Within HISS, ErAgTe2 (space group R-3m) is found to have a total magnetic moment per atom of 0.75 μB per atom. ordered Cs2Sr2As0.5P0.5Bi (space group I4mm) was studied in PBEsol, where its longitudinal wave speed cL in a polycrystal equals 2.445 km/s, its polycrystalline transverse sound velocity equals 1.315 km/s and its Debye temperature ΘD from the average sound velocity equals 124.4 K. As measured, AlN (F-43m) has a smallest direct gap of 5.93 eV (film, spectroscopic ellipsometry). aluminum nitride (space group F-43m) (-2% axial strain in the [110] direction) was studied in GW (G0W0@HSE06), where its calculated Eg (direct) equals 6.449 eV. Within vdW-DF2, HfCaK2S4 (space group P2/m) is found to have a heat of formation of -2.02 eV per atom. Within HSE06, magnesium peroxide (space group Pa-3) is found to have a lowest q = 0 optical phonon frequency ν_opt (minus sign if imaginary) of 228.6 1/cm. Within HSE06, SnMg2Cs2Te4 (space group C2/m) is found to have an average electron effective mass of 0.43 m_0. Y2C3N6 (space group C2/m) (-1.5% equibiaxial strain in (001)) was studied in r2SCAN, where its calculated Eg (direct) equals 2.928 eV. TlIrTiMg (space group F-43m) was studied in PBEsol, where its average electron effective mass equals 2.05 m_0. Within r2SCAN, Ir2Ti2Ca (space group I4/mmm) (at 2.5 GPa) is found to have a volume per atom of 19.0 Å3/atom. AgCuSrGeS3Se (space group P1) was studied in HSE06 (remark: doubtful: this method may have relaxed the cell to another structure than the given one), where its volume per atom equals 22.5 Å3/atom. SnZn2Ti3 (space group P4/mmm) was studied in HSE06, where its near-Fermi-level density of states (DOS, window half-width ≈ 0.2 eV) equals 0.626 states/eV per atom. ditantalum silicide (space group I4/mcm) (+2.4% biaxial (110) strain at constant perpendicular cell length) was studied in PET-OMAD-S (machine-learned potential), where its strain energy per atom equals 23.04 meV/atom and its average in-plane stress (tensile positive) equals 9.225 GPa. Within PET-OMAD-S (machine-learned potential), SnCdPb2Se4 (space group P2/m) is found to have a B0 of 52 GPa. CdNa2GeS4 (space group I-4) was studied in r2SCAN (remark: without LO-TO splitting), where its top zone-centre optical mode equals 386 1/cm. Within SG4, Ga3Ca3Ge2SbO14 (space group P321) is found to have a volume per atom of 12.7 Å3/atom. Sn6VTa5 (space group C2/m) was studied in GAM (remark: doubtful: it includes the strain energy of another functional's geometry), where its excess enthalpy over a mechanical mixture of P6/mmm VSn and P6/mmm TaSn equals 12.61 meV/atom. AuSc2Hf (space group P4/mmm) was studied in PET-OMat-S (machine-learned potential), where its C44 equals 56.23 GPa, its νH equals 0.308, its longitudinal wave speed cL in a polycrystal equals 3.805 km/s, its polycrystalline transverse sound velocity equals 2.005 km/s and its Debye temperature ΘD from the average sound velocity equals 240.3 K. ordered Ga0.75Al0.25As0.5Sb0.5 (space group R3m) was studied in HSE12s+SOC (remark: doubtful: the gap is so narrow that the bands may be crossed or inverted), where its calculated energy band gap equals 0.14 eV. SnVS2Se2 (space group Pm) (at 6 GPa) was studied in LDA, where its near-Fermi-level density of states (DOS, window half-width ≈ 0.2 eV) equals 0.543 states/eV per atom, its spin polarization near EF equals 42.60 % and its largest single-site spin moment (m_max) equals 0.715 μ_B. Within PET-OMAD-S (machine-learned potential), Al7CuCa2 (space group P4mm) is found to have a Voigt–Reuss–Hill shear modulus of 34.09 GPa, an E_VRH of 86.16 GPa, a C11 of 94.56 GPa, a C12 of 39.34 GPa, a C13 of 41.01 GPa and a C33 of 118.6 GPa. Within PBEsol, Zn2PtZr (space group F-43m) is found to have a volume per atom of 15.8 Å3/atom. MoN2F4 (space group P-1) (uniaxial [100] strain of +1.6%, laterally clamped) was studied in HISS, where its largest single-site spin moment (m_max) equals 1.237 μ_B. Within r2SCAN, Ga3Ca2Si (space group Cm) is found to have a resistivity ρ at 300 K of 53.9 μΩ cm. Within r2SCAN, Zn3Ca2BaO3S3 (space group R3) is found to have a directionally averaged hole effective mass (harmonic mean) of 0.512 m_0, a max. Γ phonon freq. (computed cell) of 539.5 1/cm and an excess enthalpy over a mechanical mixture of P3m1 BaZnOS and P3m1 CaZnOS of -6.546 meV/atom.